DFT (PBEsol) predicts that CrP [Fm-3m] has an atomic volume of 13.9 A^3/atom. Experimentally, CrP (Pnma) has a volume of 12.47 Å³/atom (diffraction).

DFT (PBEsol) gives Nb5N6 [P6_3/mcm] (remark: doubtful) a density of states within about 0.4 eV of the Fermi energy of 0.286 states/eV per atom.

PBE0 predicts that Zn6GaAl3O12 [Cm] (+2% uniaxial strain along [001], other dimensions held) has a computed direct band gap of 3.856 eV.

DFT-LDA gives Al2NCl [Pmn21] a hole eff. mass (directional harmonic avg.) of 0.372 m_0.

rev-vdW-DF2 predicts that H2NiO2 [P-3m1] (+1.5% biaxial strain in the (0001) plane, other dimensions held) (remark: without LO-TO splitting) has a highest Γ-point phonon frequency of 3596 cm⁻¹. As measured, unstrained H2NiO2 (P-3m1) has a highest zone-centre phonon of 3634 cm⁻¹ (powder, FTIR spectroscopy).

r2SCAN meta-GGA gives rocksalt SiC (+1.2% uniaxial strain along [111]) a density of states within about 0.2 eV of the Fermi energy of 0.147 states/eV per atom.

DFT (PBEsol) gives H2CdO2 [Cm] (+2% uniaxial strain along [100]) a ⟨ε⊥⟩ of -0.733 %.

DFT (PBEsol) gives YSc2Ga2N5 [R-3m] a hole eff. mass (directional harmonic avg.) of 0.629 m_0, a Hill-averaged shear modulus GH of 90.01 GPa, a VRH Young's modulus of 235.4 GPa, a stiffness matrix element C11 of 377.5 GPa and a stiffness matrix element C12 of 138.7 GPa.

DFT (PBEsol) predicts that TiNi [P4/nmm] has an atomic volume of 13.1 A^3/atom. In experiments on TiNi (P21/m), the volume is 13.68 Å³/atom (diffraction).

GW (G0W0@PBE) gives In2SeS [P-6m2] a computed direct band gap of 1.089 eV.

rev-vdW-DF2 predicts that CsGeBrI2 [P4/mmm] has an atomic volume of 40.3 A^3/atom.

DFT (PBEsol) predicts that Mn3Co3Ni2 [P4mm] (remark: doubtful) has an atomic volume of 10.4 A^3/atom.

DFT-LDA gives Ge5C [P-62m] (-1% biaxial strain in the (0001) plane) a density of states within about 0.4 eV of the Fermi energy of 0.061 states/eV per atom.

SevenNet-l3i5 (machine-learned potential) gives Heusler CuNi2Sn a formation energy of -0.16 eV atom⁻¹.

r2SCAN meta-GGA gives rock-salt CdS [Fm-3m] a Hill-averaged shear modulus GH of 38.43 GPa, a VRH Young's modulus of 99.70 GPa, a Poisson's ratio (Hill) of 0.297, a speed of sound (longitudinal, polycrystalline) of 4.756 km s⁻¹, a polycrystalline shear wave velocity of 2.556 km s⁻¹ and a Debye temperature from elastic constants of 311.0 K. Measurements on CdS (P63mc) find a Young's modulus of 45 GPa, a Poisson's ratio of 0.38, a longitudinal speed of sound of 4.47 km/s and a transverse speed of sound of 1.8 km/s (300 K). Measurements on CdS (hexagonal, P63mc) find a shear modulus of 15 GPa (polycrystal, 293 K) and a Debye temperature of 215 K.

PET-OMAD-S (machine-learned potential) gives VW3Si4 [Pmm2] a Hill-averaged shear modulus GH of 90.31 GPa and a VRH Young's modulus of 236.2 GPa.

SevenNet-l3i5 (machine-learned potential) predicts that La2YScO6 [Pm] has an incompressibility of 50 GPa.

SCAN gives PbTi2SnO6 [P4/mmm] an atomic volume of 12.0 A^3/atom.

rev-vdW-DF2 predicts that BiGaSe2Te [P3m1] (at 0.5 GPa) has a density of states within about 0.4 eV of the Fermi energy of 0.249 states/eV per atom.

r2SCAN meta-GGA predicts that rock-salt LiCl [Fm-3m] (at 6 GPa) has an atomic volume of 14.6 A^3/atom. In the lab, LiCl (Fm-3m) at ambient pressure shows a volume of 17.00 Å³/atom (diffraction).

rev-vdW-DF2 predicts that Sn2S3Te [P3m1] (+1.2% biaxial strain in the (0001) plane) has a computed band gap of 0.00 eV.

DFT (PBE) predicts that Na4BaN2 [I4_1/amd] (at 2 GPa) has an a-axis lattice constant of 4.500 Å, a lattice constant c of 29.27 Å, a D_calc of 2.884 g/cm^3, an average nearest-neighbor distance of 2.418 Å, a shortest Na–neighbor distance in the first coordination shell of 2.251 Å and a longest Na bond length in the first coordination shell of 2.600 Å.

DFT (PBEsol) predicts that WPO5 [Pnma] (+0.5% biaxial strain in the (001) plane) has a longest W bond length in the first coordination shell of 2.012 Å and an out-of-plane strain ε⊥ for the (001) orientation of -0.579 %.

DFT (PBE) predicts that YPb2TaO6 [P4/mmm] (at 12 GPa) has a computed band gap of 1.43 eV.

DFT (PBE) gives TbCoNiP3 [I4/mmm] an a-axis lattice constant of 3.920 Å and a lattice constant c of 22.47 Å.

DFT (PBE) gives ScCu2InO4 [P-3m1] (-2% uniaxial strain along [1-100]) an atomic volume of 13.5 A^3/atom.

DFT (PBE) gives Ge2ZrTiO6 [P4/mmm] an atomic volume of 13.0 A^3/atom.

DFT (PBEsol) predicts that Zn4Te3Se [P-43m] has a formation energy of -0.45 eV atom⁻¹.

DFT-LDA gives TaNbCN [P3m1] (-0.5% biaxial strain in the (0001) plane) a density of states within about 0.2 eV of the Fermi energy of 0.395 states/eV per atom and an average electron speed at the Fermi level of 4.548 10⁵ m/s.

MACE-MPA-0 (machine-learned potential) gives Zr3GeO8 [Cmmm] (on the lattice of Sn3GeO8) an incompressibility of 230 GPa.

DFT-LDA gives GaAlP2 [P-4m2] (remark: without LO-TO splitting) a highest Γ-point phonon frequency of 441 cm⁻¹.

r2SCAN meta-GGA gives HgInGaTe4 [I-4] (+0.75% biaxial strain in the (001) plane) a minimum optical phonon frequency ω_min at the Γ point (imaginary modes negative) of 38.97 cm⁻¹.